We ran r2SCAN+rVV10 on rock-salt SbY and found that its bulk modulus B0 is 66 GPa. Experimentally, SbY (Fm-3m) has a bulk modulus of 58 GPa (synchrotron powder X-ray diffraction under pressure).
When trigonal Hf2N7Sc6 (P3m1, trigonal) is calculated with r2SCAN meta-GGA, the bulk modulus B0 is 196 GPa.
When tetragonal BeFe10Zn (P4/mmm, tetragonal) is calculated with r2SCAN meta-GGA, the bulk modulus B0 is 162 GPa.
We ran r2SCAN+rVV10 on Rb3Ta3W13S32 (P-6) and found that its bulk modulus B0 is 39 GPa.
We ran r2SCAN+rVV10 on trigonal GaGeIr2LiMg3 (P-3m1, trigonal) and found that its bulk modulus B0 is 95 GPa.
When monoclinic Mn5O4 (Cm, monoclinic) is calculated with r2SCAN meta-GGA, the bulk modulus B0 is 122 GPa.
When LiBeGa4As5 (I-4) is calculated with r2SCAN meta-GGA, the bulk modulus B0 is 70 GPa.
We ran r2SCAN meta-GGA on tetragonal Al2Ba2GeLi2Mg2N8Si (P-4, tetragonal) and found that its bulk modulus B0 is 117 GPa.
We ran r2SCAN meta-GGA on CaGeO3 (C2/c) and found that its bulk modulus B0 is 95 GPa. Experiment gives CaGeO3 (orthorhombic perovskite, Pnma) a bulk modulus of 194 GPa (single crystal, high-pressure single-crystal X-ray diffraction).
We ran r2SCAN+rVV10 on rhombohedral ordered SrTe0.5S0.5 (R-3m, rhombohedral) and found that its bulk modulus B0 is 44 GPa.
We ran r2SCAN meta-GGA on tetragonal Ac2AlGaO6 (P4/mmm, tetragonal) and found that its bulk modulus B0 is 197 GPa.
When cubic Na2O4W (Fd-3m, cubic) is calculated with r2SCAN meta-GGA, the bulk modulus B0 is 60 GPa.
We ran DFT (PBEsol) on trigonal C6Ga3Hf9InSbZr (P3m1, trigonal) and found that its bulk modulus B0 is 145 GPa.
We ran r2SCAN+U on KNi2AlO6 (P63/m) and found that its bulk modulus B0 is 76 GPa.
When tetragonal Cu2HfMgTe4 (P-42m, tetragonal) is calculated with r2SCAN+rVV10, the bulk modulus B0 is 29 GPa.
When cubic AuMo26 (Im-3m, cubic) is calculated with r2SCAN meta-GGA, the bulk modulus B0 is 266 GPa.
When Ti3WAl2Si6 (Cm) is calculated with r2SCAN meta-GGA, the bulk modulus B0 is 149 GPa.
When triclinic Ge3K2PS11Sc12 (P1, triclinic) is calculated with r2SCAN meta-GGA, the bulk modulus B0 is 60 GPa.
When monoclinic CsHf4NO7 (Cm, monoclinic) is calculated with r2SCAN meta-GGA, the bulk modulus B0 is 137 GPa.
When Pd2Ta5Mo2N6 (R3m) is calculated with r2SCAN+rVV10, the bulk modulus B0 is 300 GPa.
We ran r2SCAN meta-GGA on rhombohedral CaHf3N5Sm (R3m, rhombohedral) and found that its bulk modulus B0 is 209 GPa.
We ran r2SCAN+rVV10 on tetragonal As2Ba2Ca8Cs3Ge4 (I4/mmm, tetragonal) and found that its bulk modulus B0 is 18 GPa.
We ran r2SCAN+rVV10 on tetragonal STa4 (P4/nmm, tetragonal) and found that its bulk modulus B0 is 110 GPa.
When orthorhombic O7STe2 (Pmn2_1, orthorhombic) is calculated with r2SCAN+D4, the bulk modulus B0 is 36 GPa.
We ran r2SCAN meta-GGA on tetragonal TaTh2 (I4/mcm, tetragonal) and found that its bulk modulus B0 is 75 GPa.
We ran r2SCAN meta-GGA on Mg6TiO8 (Cmcm) and found that its bulk modulus B0 is 152 GPa.
We ran r2SCAN+rVV10 on tetragonal Hg4MgSe4Te (I-4, tetragonal) and found that its bulk modulus B0 is 50 GPa.
When triclinic O6PdV2 (P-1, triclinic) is calculated with r2SCAN+U+rVV10, the bulk modulus B0 is 32 GPa.
When LiCu3SiTe4 (P-43m) is calculated with DFT (PBEsol), the bulk modulus B0 is 58 GPa.
We ran r2SCAN meta-GGA on tetragonal Hf8Si15Ti25 (I422, tetragonal) and found that its bulk modulus B0 is 143 GPa.
We ran DFT (PBEsol) on rhombohedral C5Hf4Ta (R-3m, rhombohedral) and found that its bulk modulus B0 is 268 GPa.
We ran r2SCAN+U+rVV10 on monoclinic Mn3O8Te2 (C2/m, monoclinic) and found that its bulk modulus B0 is 58 GPa.